ferrous iodide, nanosheet
functional: r²SCAN
vacuum work function: 5.08 eV

Al6N8SnZn in Pm, uniaxial [010] strain of -3%
functional: PBE
hole eff. mass (directional harmonic avg.): 0.697 m0
strain energy: 9.293 meV atom⁻¹
stress along the uniaxial loading direction (positive for tension): -8.751 GPa

Ga2InO6Sc in R3, +1.5% [1-100]/[11-20] shear strain
functional: PBE
theoretical smallest valence-to-conduction band gap at the same k-point: 3.033 eV

T′-phase praseodymium cuprate, (001) biaxial strain, ε_∥ = +1%, ε_⊥ = 0
functional: MACE-MPA-0 (machine-learned potential)
strain energy: 3.152 meV atom⁻¹
avg. in-plane stress (+ = tension): 3.472 GPa

ordered W0.5Mo0.5O2 in P-3m1
functional: PET-MAD-S 1.6+D3(BJ) (machine-learned potential)
Hill-averaged shear modulus G_H: 59.22 GPa
isotropic Young's modulus in the Voigt–Reuss–Hill (VRH) scheme: 145.6 GPa
elastic tensor component C11: 483.6 GPa
elastic tensor component C12: 124.7 GPa
elastic tensor component C13: 1.54 GPa
elastic tensor component C33: 43.81 GPa

HfWCSi in R3m, +1% uniaxial strain along [1-100]
functional: PBEsol
unit cell dimension a: 3.214 Å
lattice constant c: 18.94 Å
ρ_calc: 11.90 g/cm3
average nearest-neighbor distance: 2.277 Å
minimum first-shell coordination distance d_min of Si: 2.606 Å
maximum first-shell Si–neighbour separation r_max: 2.838 Å

S2Se2SnZr, nanosheet, in-plane ε_xx = ε_yy = -1.2%
functional: PBE
vacuum work function: 5.85 eV

BiZr3 in P6_3/mmc
functional: r²SCAN
ρ_calc: 8.721 g/cm3
average nearest-neighbor distance: 3.134 Å
unit cell dimension a: 6.345 Å
lattice constant c: 5.272 Å
mean bond length between the Zr site and its 12 nearest neighbours: 3.188 Å

BiCl2Cu3P2 in Fmm2
functional: PBE
ρ_calc: 5.280 g/cm3
average nearest-neighbor distance: 2.340 Å
unit cell dimension a: 6.340 Å
unit-cell parameter b: 8.575 Å
lattice constant c: 12.32 Å
mean bond length between the Bi site and its 2 nearest neighbours: 2.814 Å

F2GaH in P4/mmm, lattice fixed to that of ScHF2
functional: PBE
average nearest-neighbor distance: 1.992 Å
mean bond length between the Ga site and its 6 nearest neighbours: 2.003 Å

GaInPSb in R3m, uniaxial [0001] strain of +1.5%
functional: PBEsol
density of electronic states g(E) within roughly 0.2 eV on either side of the Fermi level: 0.168 states/eV per atom
average Fermi velocity: 3.953 10⁵ m/s
strain energy: 1.634 meV atom⁻¹
stress along the uniaxial loading direction (positive for tension): 1.325 GPa

rock-salt zirconium mononitride in Fm-3m
functional: MACE-MPA-0 (machine-learned potential)
remark: without LO-TO splitting
maximum zone-center phonon frequency (no LO-TO splitting): 413 cm⁻¹

Cl6PRbZr2 in P4/mmm
functional: r²SCAN+rVV10
density of electronic states g(E) within roughly 0.2 eV on either side of the Fermi level: 1.209 states/eV per atom

AuIn4 in C2/m, (100) biaxial strain, ε_∥ = +2%, ε_⊥ = 0
functional: PBEsol
remark: doubtful
strain energy: 5.588 meV atom⁻¹

C4Ta3V in Pm-3m
functional: rev-vdW-DF2
density of electronic states g(E) within roughly 0.2 eV on either side of the Fermi level: 0.439 states/eV per atom

In2GeS in R3m
functional: SevenNet-0 (machine-learned potential)
ΔE_f: -0.23 eV per atom

Ge2NbSi2Ti3 in Pmmm, +2.25% [001]/[010] shear strain
functional: MACE-MPA-0 (machine-learned potential)
strain energy: 0.402 meV atom⁻¹
shearing stress (τ): 0.367 GPa

Ba3BiP in P6_3/mmc
functional: PBE+D3(BJ)
remark: doubtful: the gap is so narrow that the bands may be crossed or inverted
theoretical smallest valence-to-conduction band gap at the same k-point: 0.032 eV

AlAsGaN in P3m1
functional: PBEsol
mean atomic volume: 16.4 Å^3/atom

delta-hafnium mononitride
functional: AM05
elastic tensor component C44: 125.0 GPa
isotropic Poisson ratio (VRH): 0.255
longitudinal wave velocity of the polycrystalline aggregate: 6.031 km s⁻¹
isotropic aggregate V_S: 3.461 km s⁻¹
Debye temperature Θ_D from the average sound velocity: 508.4 K
lab value: C44 150 GPa (295 K, neutron scattering), Poisson's ratio 0.25 (cubic), Debye temperature 421 K (B1, calorimetric, computed per mole of metal atoms only, low-temperature specific heat)

Pb3V in Pm-3n
functional: SevenNet-0 (machine-learned potential)
remark: without LO-TO splitting
maximum zone-center phonon frequency (no LO-TO splitting): 144 cm⁻¹

As2B3N6Y in P3m1
functional: GFN1-xTB (tight binding)
remark: doubtful: it relaxed to a cell whose proportions differ from the given one's by over 8%
density of electronic states g(E) within roughly 0.4 eV on either side of the Fermi level: 0.408 states/eV per atom

Bi2GeS2Te2 in I-4m2
functional: PBEsol
mean atomic volume: 27.2 Å^3/atom

AgGa2 in P4/mmm
functional: PBEsol
theoretical VBM–CBM gap: 0.00 eV